First-principles data

DFT (PBEsol) gives chalcopyrite AgGaSe2 (space group I-42d) (temperature: 300) a PBEsol phonon thermal conductivity in the c direction at room temperature from the Boltzmann transport equation of 1.02 W/mK. Measurements on it find a thermal conductivity of 1 W/(m K) (single crystal, along c).

r2SCAN, harmonic gives ordered Hg0.5Zn0.5Se0.5S0.5 (space group #160) (element: Hg) an RMS displacement of Hg along one axis at 298 K (r2SCAN) of 0.174 Å.

r2SCAN+DMFT at 600 K gives 1:2 ordered perovskite Ta2CoBa3O9 (double counting: following, kelvin: 600) a proportion of states on the magnetic ions at the poorer edge of the DMFT band gap, defined as 0 if the gap is absent or set by a broad band of 0.00 %.

r2SCAN meta-GGA predicts that a (101)-oriented surface of Hf2Sc3N4 (space group #12) has a surface energy of 1.65 J/m2.

a fit to the RPA's screening (on r2SCAN's bands) gives Sc3BO6 (space group Cmc21) a screening wave vector of 1.49 Å⁻¹.

r2SCAN meta-GGA predicts that monoclinic ZrO2 has a low-frequency dielectric constant of 20.1. When it is measured, the static permittivity is 25 (monoclinic).

r2SCAN meta-GGA gives Pd2Pr3Ge3 (space group #63) a density of 7.61 g/cm³, an E_compound − E_competing phases of 7 meV atom⁻¹ and a density of states at the Fermi level of 0.32 per eV per atom.

r2SCAN meta-GGA gives a (110)-oriented surface of Ag2GeTeS2 (space group #9) a surface energy of 0.26 J/m2.

DD-RSH-CAM with spin-orbit coupling gives Tl3TaS4 (space group I-43m) a calculated band-gap energy of 3.13 eV. Experiment gives it a band gap of 2.7 eV (optical absorption edge).

r2SCAN meta-GGA predicts that Mg4CdSe5 (space group R3m) has an E_form of -1.32 eV/atom.

r2SCAN+rVV10 predicts that CdBiP (space group C2) has a bulk modulus B of 35 GPa.

r2SCAN+U gives Mn9Cu6O20 (space group #8) an E_form of -1.56 eV/atom.

r2SCAN+rVV10 predicts that Ga5As3Te3 (space group #25) has a bulk modulus B of 52 GPa.

r2SCAN meta-GGA gives Sc3Ga3Al (space group Cmcm) a room-temperature resistivity of 53.6 μΩ cm.

Boltzmann equation in r2SCAN+U predicts that spiroffite-type Co2Te3O8 (remark: without scattering by spins) has a ratio of κph along the most conductive direction to that along the least conductive (300 K, Boltzmann equation, r²SCAN+U) of 1.28, a smallest principal value of the r2SCAN+U lattice thermal conductivity tensor at room temperature of 2.37 W/mK and an average lattice thermal conductivity at room temperature from the Boltzmann transport equation with r2SCAN+U of 2.62 W/mK.

r2SCAN's bands fitted to HSE06's (with spin-orbit coupling) gives ordered Sn0.5Ge0.5Te (space group #160) an electronic band gap used (HSE06 hybrid functional, spin-orbit effects included) of 0.40 eV.

r2SCAN meta-GGA predicts that Ga5Pd2Mg5 (space group #12) has an E_form of -0.37 eV/atom.

r2SCAN+rVV10 predicts that SnGd2Se5 (space group #55) has a bulk modulus B of 73 GPa.

r2SCAN+rVV10 predicts that TcAg2Cl6 (space group #148) has an E_form of -0.91 eV/atom.

phonons at Γ and the response to a field (r2SCAN) gives ordered AgGaTe0.5Se1.5 (space group #5) (temperature: 600, bands: hse06, carriers: holes, doping: 19) a DC dielectric constant specified in the AMSET settings of 11.1 and an effective polar optical phonon energy ħω_po of 24 meV.

HSE06+D3 predicts that chalcopyrite CdGeAs2 (space group I-42d) has a magnetic moment per atom of 0.00 Bohr magnetons per atom.

Boltzmann equation in r2SCAN gives Sr3CaO4 (space group Pm-3m) an average frequency-normalised phonon broadening at room temperature at the r2SCAN level of 20.1 %.

r2SCAN+rVV10 predicts that BeGeAsP (space group Cc) has a magnetic moment per atom of 0.00 Bohr magnetons per atom.

r2SCAN meta-GGA gives a (110)-oriented surface of TaTiN2 (space group #123) a surface energy of 1.34 J/m2.